Calculated properties

zinc telluride (ZnTe) by PET-OMAD-S (machine-learned potential) => volume 28.0 Å3/atom [observed: volume = 28.22 Å³/atom (diffraction)]
yttrium hafnium oxide (Y<sub>2</sub>Hf<sub>2</sub>O<sub>7</sub>) (space group C2/m) by DFT-PBEsol => K<sub>0</sub> 110 GPa
sodium iodide (NaI) (space group Fm-3m) by HSE06@PBE => computed minimum direct band gap 4.571 eV [observed: band gap = 5.9 eV (at an uncertain temperature)]
indium gallium oxide (InGaO<sub>3</sub>) (space group Cm), biaxially strained by -3% in the (100) plane by DFT-PBE => longest center-to-vertex distance in the Ga coordination polyhedron 2.184 Å, strain component in the direction normal to (100) 5.529 %
ordered Sn<sub>0.5</sub>Si<sub>0.5</sub>O<sub>2</sub> (space group P2), biaxially strained by -0.8% in the (100) plane by DFT-PBEsol => volume 13.8 Å3/atom
Ga<sub>3</sub>PAs<sub>2</sub> (space group Imm2), fixed In<sub>3</sub>PAs<sub>2</sub> cell by GFN1-xTB (tight binding) (remark: without LO-TO splitting) => highest optical phonon frequency at Γ 236 cm^-1
LaAgOTe (space group P3m1) by DFT (LDA) => computed electronic band gap 0.00 eV
ordered Hf<sub>0.25</sub>Zr<sub>0.75</sub>S<sub>2</sub> (space group P-4m2), pressurized to 3 GPa by GFN1-xTB (tight binding) => volume 20.1 Å3/atom
strontium ruthenium oxide (SrRuO<sub>3</sub>) (space group Pnma), under uniaxial strain of -3% in the [001] direction by DFT-PBEsol => length of lattice vector a 5.580 Å, unit cell dimension b 7.868 Å, lattice parameter c 5.367 Å, density ρ 6.672 g/cm^3, nearest-neighbor distance averaged over all atoms 2.068 Å, smallest first-neighbour distance of oxygen 1.971 Å [observed: SrRuO3 (orthorhombic perovskite, Pnma): a = 5.532, b = 7.849, c = 5.573 Å (Pnma setting, powder XRD, on the paper's own axes); unstrained SrRuO3 (orthorhombic, Pnma): density = 6.484 g/cm³]
cadmium indium aluminum oxide (CdInAlO<sub>4</sub>) (space group R3m) by PBEsol+D3 (remark: doubtful: the differences between the cells may be largely numerical noise or rounding) => conduction-band effective mass 0.21 m_0
CdI2-type SnSe<sub>2</sub>, under uniaxial strain of -1.5% in the [0001] direction by MACE-MPA-0+D3(BJ) (machine-learned potential) => lowest zone-center optical phonon frequency (negative if imaginary) 118.8 cm^-1
In3GaSb4 (space group P-43m) by r2SCAN+rVV10 => lowest zone-center optical phonon frequency (negative if imaginary) 40.40 cm^-1
lithium carbide (LiC) (space group Immm), biaxially strained by -0.75% in the (100) plane by DFT-PBEsol => conduction-band effective mass 0.56 m_0
Hf<sub>3</sub>SiO<sub>8</sub> (space group Immm), uniaxial strain ∥ [010]: +1.6%, transverse dimensions constant by mBJ => computed electronic band gap 4.65 eV
BaSrTiSnO<sub>6</sub> (space group F-43m) by MACE-MPA-0 (machine-learned potential) => K<sub>0</sub> 150 GPa
orthorhombic FeSe<sub>2</sub> by GW (G0W0 from PBEsol) (remark: doubtful: the k-points may have missed a band edge, or a crossing of bands) => computed electronic band gap 0.69 eV [observed: band gap = 0.9 eV]